DFT results

Crystal & Space group & Case & measured & Theory & Remark & Result \\
\hline
sodium manganese dioxide (NaMnO2) & #2 & +0.5% axial strain in the [001] direction & unstrained NaMnO2 (P-1): ordered moment = 2.92 μB (for Mn, neutron powder diffraction) & HSE03 & - & largest spin moment on one atom 3.299 μB \\
Cr2IBr5 & - & sheet, +1% biaxial strain in its plane & - & r2SCAN+rVV10 & - & largest spin moment on one atom 2.834 μB \\
ZnMnO3 & #155 & under biaxial strain of -1.5% in the (0001) plane & - & DFT (LDA) & - & largest spin moment on one atom 2.462 μB \\
CsMnI3 & P63/mmc & - & ordered moment = 3.7 μB (powder, for Mn, neutron diffraction) & DFT-PBE & - & largest spin moment on one atom 4.224 μB \\
Co3MgO4 & #38 & - & - & DFT-PBEsol & not the ground state & largest spin moment on one atom 2.498 μB \\
VNbTi2O8 & #8 & under biaxial strain of +2% in the (001) plane & - & DFT-PBEsol & - & largest spin moment on one atom 1.384 μB; energy relative to the unstrained cell 9.375 meV/atom; mean in-plane stress, positive in tension 6.266 GPa \\
Nb2FeAlBa4O12 & #38 & +3% axial strain in the [010] direction & - & vdW-DF-cx & - & largest spin moment on one atom 3.898 μB \\
Fe2RuTiO6 & #146 & - & - & MS2 & - & largest spin moment on one atom 2.214 μB \\
Co3NaRb2F12 & #12 & - & - & DFT (r2SCAN) & - & largest spin moment on one atom 3.220 μB \\
RbZnFeF6 & Imma & - & - & PBE+U & - & largest spin moment on one atom 4.420 μB \\
Mg3CoF8 & Cmmm & +1% biaxial strain in the (100) plane & - & DFT-PBEsol & - & largest spin moment on one atom 2.686 μB; energy relative to the unstrained cell 1.283 meV/atom; mean in-plane stress, positive in tension 2.458 GPa \\
cubic rubidium manganese trifluoride & - & - & - & PBE+U & - & largest spin moment on one atom 4.560 μB \\
Cu2Pb3CdO6 & #99 & lattice fixed to that of CdSn3Cu2O6 & - & rev-vdW-DF2 & doubtful & largest spin moment on one atom 0.110 μB \\
Mn2SrBaO6 & #187 & ferromagnetic configuration & - & SCAN & - & largest spin moment on one atom 2.718 μB \\
Sn2VTaS6TeSe & #156 & +2.4% biaxial strain in (0001), no Poisson relaxation & - & HSEsol & - & largest spin moment on one atom 1.663 μB \\
MnNaK2F6 & #139 & - & - & DFT (r2SCAN) & - & largest spin moment on one atom 3.730 μB \\
VMn3Li2O8 & #36 & - & - & DFT (r2SCAN) & - & largest spin moment on one atom 3.700 μB \\
Al3VO6 & #146 & - & - & DFT (r2SCAN) & - & largest spin moment on one atom 1.838 μB \\
CdSn3Cu2O6 & P4mm & - & - & PBE+D3(BJ) & doubtful & largest spin moment on one atom 0.121 μB \\
FeBaKO3 & #64 & - & - & DFT (r2SCAN) & - & largest spin moment on one atom 3.840 μB \\
ilmenite-type MnNiO3 & R-3 & - & ordered moment = 2.2 μB (for Mn, neutron diffraction) & DFT-PBEsol & - & largest spin moment on one atom 2.449 μB \\
FeLiF4 & #141 & pressurized to 2.5 GPa & - & DFT-PBEsol & not the ground state & largest spin moment on one atom 4.124 μB \\
MgMnO2 & C2/m & - & - & DFT-PBEsol & - & largest spin moment on one atom 4.358 μB \\
manganese iodide (MnI2) & - & nanosheet, lattice fixed to that of CrI2 & - & hybrid DFT (HSE06) & - & largest spin moment on one atom 4.541 μB \\